Computed values

formula	space group	system	method	average volume per atom [Å³/atom]	measured
orthorhombic ZnBaOS	Cmcm, orthorhombic	+2.4% biaxial strain in the (100) plane	DFT-PBEsol	19.6	unstrained ZnBaOS (Cmcm): volume = 19.47 Å³/atom (240 K, diffraction)
cubic Al4ZnMgS8	F-43m, cubic	-	MACE-MPA-0 (machine-learned potential)	18.7	-
full-Heusler NbFe2Al	Fm-3m	-	PET-OMat-S (machine-learned potential)	13.0	-
bismuthinite (Bi2S3)	-	-1.2% biaxial strain in the (001) plane	r2SCAN+D3(BJ)	24.6	unstrained Bi2S3 (Pnma): volume = 25.35 Å³/atom (diffraction)
orthorhombic Zn3MgO4	Pmm2, orthorhombic	at 5 GPa	rigid-ion Morse (force field)	11.4	-
marshite (CuI)	-	-	MACE-MPA-0 (machine-learned potential)	28.2	volume = 29.08 Å³/atom (diffraction)
δ′-NbN	-	-	PET-MAD-S 1.6 (machine-learned potential)	10.9	volume = 10.55 Å³/atom (diffraction)
cubic GeHf5N8	F-43m, cubic	-	DFT-PBEsol	12.6	-
cubic Fe	Fm-3m, cubic	-	CHGNet 0.3.0 (machine-learned potential)	10.7	Fe (Im-3m): volume = 11.84 Å³/atom (diffraction)
trigonal Zn2SSe	P3m1, trigonal	-1.5% uniaxial strain along [0001]	DFT-PBE	21.6	-
tetragonal In8PAs7	I-42m, tetragonal	-	MACE-MPA-0+D3(BJ) (machine-learned potential)	28.3	-
tetragonal Ni4Pd3Ge4Si	I4mm, tetragonal	+2% biaxial strain in the (001) plane	WC	14.1	-
ZrW2VSi4	Pm	-	DFT-PBEsol	14.5	-
tetragonal Zn2CdS2Se	I-4m2, tetragonal	+1% uniaxial strain along [100]	Stillinger-Weber (force field)	22.7	-
rhombohedral MoCdLa2O6	R-3, rhombohedral	-3% biaxial strain in the (0001) plane	DFT-PBEsol	13.3	-
tetragonal NbScBa2O6	P4/mmm, tetragonal	-	DFT-PBE	14.3	-
gamma-AlLiO2	-	-0.8% biaxial strain in the (001) plane	DFT-PBEsol	10.4	unstrained AlLiO2 (P41212): volume = 10.52 Å³/atom (diffraction)
monoclinic Ni3Pt2Fe4Mn	Pm, monoclinic	-0.5% uniaxial strain along [010]	MACE-MPA-0 (machine-learned potential)	12.7	-
orthorhombic CuSr2O3	Immm, orthorhombic	-2.4% biaxial strain in the (001) plane	DFT-PBE	14.5	unstrained CuSr2O3 (Immm): volume = 14.54 Å³/atom (diffraction)
cubic ZrNF	P-43m, cubic	-	SevenNet-0 (machine-learned potential)	12.4	-
monoclinic SnSi2O6	C2, monoclinic	-	PET-OMat-S (machine-learned potential)	14.9	-
cubic CdPdLu4	F-43m, cubic	-	SevenNet-0 (machine-learned potential)	25.2	-
half-Heusler PdScSb	F-43m, cubic	-	DFT-PBE	21.6	-
cubic TiSiO4	F-43m, cubic	at 2 GPa	WC	20.2	-
orthorhombic Zr2TiO6	Immm, orthorhombic	at 6 GPa	rigid-ion Morse (force field)	10.5	-
tetragonal TiSnSr2O6	P4/mmm, tetragonal	-	MACE-MPA-0 (machine-learned potential)	13.0	-
CaF2-type NiSi2	-	+3% biaxial strain in the (111) plane	vdW-DF-C09	13.8	unstrained NiSi2 (Fm-3m): volume = 13.17 Å³/atom (diffraction)
NbOTe	Pmn21	-	DFT-PBEsol	17.6	-
fluorite-type SnO2	-	-	DFT-PBEsol	11.0	SnO2 (P42/mnm): volume = 11.91 Å³/atom (diffraction)
L12 Fe3Ni	Pm-3m	-	DFT-PBEsol	10.5	-
Mg3ReH7	P63/mmc	-	DFT-PBE	10.0	-
cubic InZn2Hg	F-43m, cubic	-	DFT-PBEsol	19.8	-